DFT results

According to DFT-r2SCAN, Au8Ag3 (C2/m) (-3% biaxial strain in the (001) plane) has a density of states within about 0.4 eV of the Fermi level of 0.249 states/eV per atom, an energy relative to the unstrained cell of 11.45 meV/atom and a mean in-plane stress, positive in tension of -3.385 GPa.
At the SCAN level, TaRh (No. 51) shows a density of states within about 0.4 eV of the Fermi level of 0.760 states/eV per atom.
At the DFT-HSE06 level, ordered Zr₀.₅Ti₀.₅Si₂ (No. 2) ([100]–[010] shear strain: +3%) shows a density of states within about 0.4 eV of the Fermi level of 0.219 states/eV per atom.
At the DFT-PBEsol level, Mn2Pd4InSn (R-3m) (no spin) shows a density of states within about 0.4 eV of the Fermi level of 1.864 states/eV per atom and an energy relative to the ferromagnetic start of 1804 meV per Mn atom.
According to DFT-PBEsol, PbSi₅Ge₆ (No. 156) has a density of states within about 0.4 eV of the Fermi level of 0.170 states/eV per atom.
According to DFT-PBEsol, Fe9Mo3Co2 (Amm2) (at 5 GPa) has a density of states within about 0.4 eV of the Fermi level of 1.083 states/eV per atom, a spin polarisation near the Fermi level of -16.81 % and a largest spin moment on one atom of 2.419 μB.
According to DFT (LDA), Cu₄Ag₂Al₉ (No. 2) has a density of states within about 0.4 eV of the Fermi level of 0.318 states/eV per atom.
According to GAM, AuCu₂GaS₄ (No. 5) has a density of states within about 0.4 eV of the Fermi level of 0.619 states/eV per atom.
According to DFT-HSE06, Ba₂InTe₄ (No. 11) (biaxially strained by +3% in the (001) plane) has a density of states within about 0.4 eV of the Fermi level of 0.060 states/eV per atom.
At the DFT-r2SCAN level, IrGe₄ (No. 152) (biaxially strained by -1.5% in the (0001) plane) shows a density of states within about 0.4 eV of the Fermi level of 0.216 states/eV per atom, an energy relative to the unstrained cell of 6.216 meV/atom and a mean in-plane stress, positive in tension of -3.839 GPa.
According to DFT-PBEsol, In₄Sn₄Bi₃Sb (No. 215) (at 0.5 GPa) (remark: doubtful) has a density of states within about 0.4 eV of the Fermi level of 0.315 states/eV per atom.
According to MVS, W₄RuRhAl₆ (No. 164) has a density of states within about 0.4 eV of the Fermi level of 0.410 states/eV per atom.
At the DFT-PBEsol level, La4ZnCdAs8 (I-42m) (+1.5% uniaxial strain along [100], other dimensions held) shows a density of states within about 0.4 eV of the Fermi level of 0.283 states/eV per atom, an energy relative to the unstrained cell of 2.443 meV/atom and a uniaxial stress, positive in tension of 2.234 GPa.
According to WC, Ca₃Cu₂O₄Cl₂ (No. 139) (biaxially strained by +2% in the (100) plane) has a density of states within about 0.4 eV of the Fermi level of 0.151 states/eV per atom.
According to vdW-DF2, NbBi₆O₁₂ (No. 148) has a density of states within about 0.4 eV of the Fermi level of 0.542 states/eV per atom.
According to DFT-PBEsol, Pd3InSn2 (P-6m2) has a density of states within about 0.4 eV of the Fermi level of 0.509 states/eV per atom.
At the DFT (LDA) level, Sc₆Ag₂Ga₃Sn (No. 107) shows a density of states within about 0.4 eV of the Fermi level of 0.797 states/eV per atom.
As measured, HfFe6Ge6 (P6/mmm) has an ordered moment of 1.9 μB (for Fe, at a low temperature, by neutron diffraction, on a powder). According to BLYP, HfFe₆Ge₆ (No. 191) has a density of states within about 0.4 eV of the Fermi level of 0.928 states/eV per atom, a spin polarisation near the Fermi level of -28.70 % and a largest spin moment on one atom of 1.651 μB.
According to DFT-HSE06, TiCr2AlC2 (P63/mmc) (-1% uniaxial strain along [0001]) has a density of states within about 0.4 eV of the Fermi level of 0.260 states/eV per atom, a spin polarisation near the Fermi level of 19.50 % and a largest spin moment on one atom of 2.125 μB.
According to rev-vdW-DF2, HfSnPt₂Te₈ (No. 10) has a density of states within about 0.4 eV of the Fermi level of 0.416 states/eV per atom.
According to DFT-PBEsol, Mg4Ta2Ni3Pd3 (P4/mmm) (on the lattice of Mg4Ta2Pd3Pt3) has a density of states within about 0.4 eV of the Fermi level of 0.592 states/eV per atom.
According to DFT-r2SCAN, LaWO₄ (No. 15) (biaxially strained by +2% in the (010) plane) has a density of states within about 0.4 eV of the Fermi level of 0.454 states/eV per atom, an energy relative to the unstrained cell of 7.587 meV/atom and a mean in-plane stress, positive in tension of 4.274 GPa.
At the DFT-r2SCAN level, MoCo₃ (No. 166) shows a density of states within about 0.4 eV of the Fermi level of 0.721 states/eV per atom, a spin polarisation near the Fermi level of 0.38 % and a largest spin moment on one atom of 0.890 μB.
At the DFT-HSE06 level, PdAgZnAl (No. 216) shows a density of states within about 0.4 eV of the Fermi level of 0.239 states/eV per atom.
According to DFT-HSE06, V₁₁Mo (No. 71) ([010] axis strained by +1.5%, remaining dimensions unchanged) has a density of states within about 0.4 eV of the Fermi level of 1.199 states/eV per atom.
At the DFT-PBEsol level, MgTl₂HfTe₄ (No. 132) shows a density of states within about 0.4 eV of the Fermi level of 0.272 states/eV per atom and an energy relative to the I-42m order of 69.91 meV/atom.
When UIr2Si2 (P4/nmm) is measured, the ordered moment is 0.1 μB (for U, neutron diffraction). According to rVV10, UIr₂Si₂ (No. 139) has a density of states within about 0.4 eV of the Fermi level of 0.965 states/eV per atom and a largest spin moment on one atom of 1.841 μB.
At the GFN1-xTB (tight binding) level, MoNb2WSe8 (Pmm2) shows a density of states within about 0.4 eV of the Fermi level of 0.598 states/eV per atom.
At the HSEsol level, Ni₂AuCuIn₈ (No. 89) ([001]–[110] shear strain: +0.75%) shows a density of states within about 0.4 eV of the Fermi level of 0.348 states/eV per atom.
At the DFT (LDA) level, PuRu₂ (No. 194) shows a density of states within about 0.4 eV of the Fermi level of 2.182 states/eV per atom, a spin polarisation near the Fermi level of 55.29 % and a largest spin moment on one atom of 4.303 μB.
At the DFT-PBEsol level, Mg4La2AuAg (Amm2) shows a density of states within about 0.4 eV of the Fermi level of 0.644 states/eV per atom.
At the DFT-r2SCAN level, SiPtGe (No. 62) (using the SiCoGe cell parameters) shows a density of states within about 0.4 eV of the Fermi level of 0.191 states/eV per atom.